Computed values

## trigonal LaAu$_{2}$AgAl$_{2}$ (P$\bar{3}$m1), at the lattice parameters of SrAu$_{2}$AgAl$_{2}$
GGA-PBEsol results
electronic DOS in a window of about ±0.2 eV centered on the Fermi energy: 0.523 states/eV per atom
unscreened plasma energy averaged over polarisation directions: 4.963 eV
basal-plane Drude plasma energy ħω_p: 5.628 eV
intraband plasma energy for polarisation parallel to the c axis: 3.249 eV
direction-averaged resistivity scaling figure of merit (ρ$_{0λ}$): 13.37 10⁻¹⁶ Ω m²
bulk resistivity × MFP, basal plane: 10.72 10⁻¹⁶ Ω m²

## wurtzite MgSe, under biaxial strain of +0.75% in the (11$\bar{2}$0) plane
HSE results
computed electronic band gap: 3.6 eV
measured: unstrained MgSe (zinc blende, F-43m): band gap = 4.05 eV (300 K)

## K2SnHfTe4 (#10)
GGA-PBEsol results
E$_{form}$: -0.8 eV per atom

## orthorhombic Lu$_{2}$InF$_{7}$ (Cmmm)
r²SCAN results
theoretical density: 6.082 g/cc
mean nearest-neighbour distance: 2.249 Å
cell length a: 6.875 Å
unit-cell edge length b: 11.13 Å
c-axis length: 4.268 Å
average distance between Lu and its 7 nearest neighbours: 2.182 Å

## tetragonal TiIrCoGe (I$\bar{4}$m2), ε_[001] = +2%, uniaxial
SG4 results
remark: without LO-TO splitting
highest optical phonon frequency at Γ: 301 cm^-1

## monoclinic KLa$_{2}$NbO$_{6}$ (C2/m)
MACE-MPA-0 (machine-learned potential) results
atomic volume: 16 Å³ per atom

## LiLa2CuO2S2 (P-4m2)
r2SCAN+D4 results
lowest q = 0 optical phonon frequency ν$_{opt}$ (minus sign if imaginary): 73.06 cm^-1
ε$_{∞}$ (isotropic average): 5.789
polarization-averaged long-wavelength refractive index: 2.406
signed birefringence (n$_{ε}$ − n$_{ω}$): -0.114

## Ca2AuO2I (R-3m)
r²SCAN results
lowest q = 0 optical phonon frequency ν$_{opt}$ (minus sign if imaginary): 57.97 cm^-1
direction-averaged lattice contribution to the thermal conductivity at 300 K: 4.892 W m⁻¹ K⁻¹
lattice contribution to the thermal conductivity normal to the c axis at 300 K: 5.725 W m⁻¹ K⁻¹
κ$_{ph}$ ∥ c at 300 K: 3.225 W m⁻¹ K⁻¹
direction-averaged lattice contribution to the thermal conductivity at 300 K with every element isotopically pure: 4.926 W m⁻¹ K⁻¹

## orthorhombic HfMoGa (Imma)
r2SCAN+SOC results
computed electronic band gap: 0.0 eV

## rhombohedral Be$_{2}$Zn$_{3}$S$_{5}$ (R3m)
r²SCAN results
remark: without LO-TO splitting
highest optical phonon frequency at Γ: 610 cm^-1

## cubic ZrRuNiAl (F$\bar{4}$3m)
vdW-DF3-opt2 results
elastic stiffness coefficient c$_{44}$: 75.46 GPa
Poisson's ratio (Voigt–Reuss–Hill average): 0.387
polycrystalline longitudinal elastic wave velocity v$_{l}$: 5.497 km/s
polycrystalline transverse sound velocity: 2.360 km/s
θ$_{D}$ from elastic constants: 323.3 K

## hcp Ru (P63/mmc)
rMS-RPBEl results
computed electronic band gap: 0.0 eV
measured: band gap = 0 eV (a metal, no gap)